Computed values

Crystal & Symmetry & System & Method & Remark & Result & lab value \\
\hline
Pb2HfSnO6 & Imm2, orthorhombic & - & GGA-PBEsol & - & hole effective mass mh* harmonically averaged over directions 1.622 m_e & - \\
PbB2SeS3 & C2 & - & GGA-PBEsol & doubtful & CBM effective mass 0.71 m_e & - \\
CdAg6Al & P4/mmm, tetragonal & - & GGA-PBEsol & - & bulk elastic modulus 113 GPa & - \\
LiZr3 & Pmmn & - & r²SCAN & doubtful & λe-ph 1.231; electron mean free path λ (300 K) 1.188 nm & - \\
KLiSn2Br6 & R3 & - & GGA-PBEsol & - & static εr 38.4 & - \\
LaYIn2O6 & Pmn21, orthorhombic & - & SevenNet-0 (machine-learned potential) & - & transverse acoustic velocity vT in polycrystalline form 2.832 km s⁻¹; θD from elastic constants 392.8 K & - \\
ordered CuIn0.5Ga0.5TeSe & Fmm2, orthorhombic & - & DFT-LDA & - & calculated energy gap 0.00 eV & - \\
Nb2RuMo & Pmmm & - & r²SCAN & without LO-TO splitting & highest-frequency Γ mode without LO–TO splitting 270 cm^-1 & - \\
AlB5N6 & P3m1 & - & r²SCAN & - & average volume per atom 6.6 Å³ per atom & - \\
ordered Sr0.25Ca0.75AuP & C2/m, monoclinic & - & GGA-PBEsol & - & isotropic shear modulus μ (Hill approximation) 38.11 GPa; Young's modulus (Voigt–Reuss–Hill average) 97.88 GPa; ω_max(Γ) of the simulation cell 326.4 cm^-1; ΔE_mix vs. P63/mmc SrAuP and P63/mmc CaAuP 4.365 meV per atom; VRH Poisson's ratio 0.284; longitudinal sound velocity vl (polycrystalline) 4.121 km s⁻¹ & - \\
Rb3NbSeTe3 & R3m, rhombohedral & +2.4% biaxial strain in the (0001) plane, other dimensions held & B1WC & - & calculated energy gap 2.12 eV & - \\
BaPtAl3 & I4mm, tetragonal & - & GGA-PBEsol & without LO-TO splitting & highest-frequency Γ mode without LO–TO splitting 279 cm^-1 & - \\
MgZn5Te6 & P3m1 & - & GGA-PBEsol & without LO-TO splitting & highest-frequency Γ mode without LO–TO splitting 287 cm^-1 & - \\
As4SOSe4 & Cm, monoclinic & - & DFT-LDA & - & average volume per atom 20.7 Å³ per atom & - \\
InSbSe2 & P4/mmm, tetragonal & - & MS-B86bl & - & average volume per atom 26.1 Å³ per atom & - \\
C15 LaMg2 & Fd-3m, cubic & - & SevenNet-0 (machine-learned potential) & - & lowest optical phonon frequency at Γ (imaginary shown as negative) 56.60 cm^-1 & - \\
zinc-blende CdS & F-43m & - & PBEsol+D3(BJ) & - & average volume per atom 23.9 Å³ per atom & volume = 24.81 Å³/atom (diffraction) \\
ordered Ba0.5Sr2.5SiO5 & Fmm2, orthorhombic & -1.2% biaxial strain in the (001) plane & evGW@r2SCAN & - & calculated energy gap 6.15 eV & - \\
InGa2Al3Sb6 & P3m1, trigonal & +1% biaxial strain in the (11-20) plane & r²SCAN & - & calculated direct band gap 0.290 eV & - \\
ordered Cs0.5Rb0.5CaBi & P4mm, tetragonal & - & MACE-MPA-0 (machine-learned potential) & - & isotropic shear modulus μ (Hill approximation) 8.63 GPa; Young's modulus (Voigt–Reuss–Hill average) 21.96 GPa; stiffness matrix element C11 32.08 GPa; stiffness matrix element C12 7.40 GPa; stiffness matrix element C13 11.18 GPa; stiffness matrix element C33 21.66 GPa & - \\
ordered Rb0.5K0.5SbS2 & C2, monoclinic & - & r²SCAN & without LO-TO splitting & highest-frequency Γ mode without LO–TO splitting 338 cm^-1 & - \\
RhAs2 & P21/c, monoclinic & - & GGA-PBEsol & - & θD from elastic constants 418.8 K & - \\
ordered Mg0.5Hg0.5Se & I-42d, tetragonal & - & DFT-LDA & - & average volume per atom 26.9 Å³ per atom & - \\
InAuSb2 & P-4m2 & - & WC & - & N(E) within ~0.2 eV of EF 0.502 states/eV per atom & - \\
ordered Mg0.4Cd0.4Zn0.2Te & R3m, rhombohedral & - & DFT-LDA & - & CBM effective mass 0.09 m_e & - \\
ordered Ge0.125Si0.875 & Cm, monoclinic & - & GW (G0W0@r2SCAN) & - & calculated direct band gap 1.514 eV & - \\
Ta6AlSn & Pm-3 & on the lattice of Ta6AlGe & HSE & - & N(E) within ~0.2 eV of EF 1.091 states/eV per atom & - \\
RbNaMgO2 & C2/c & at 15 GPa & r²SCAN & - & maximum first-shell bond length around magnesium 1.937 angstrom; volumetric strain -16.04 % & - \\
LiHgI3 & C2/m, monoclinic & - & PBE0-1/3 & - & calculated energy gap 3.58 eV & - \\
Cu2GaBS4 & I-4, tetragonal & - & PET-OMAD-S+D3(BJ) (machine-learned potential) & without LO-TO splitting & highest-frequency Γ mode without LO–TO splitting 634 cm^-1 & - \\
Hf4AgGaN2 & P-6m2 & - & HISS+SOC & - & calculated energy gap 0.00 eV & - \\
Na2Be2PAs & P-6m2 & - & DFT-LDA & - & CBM effective mass 0.51 m_e & - \\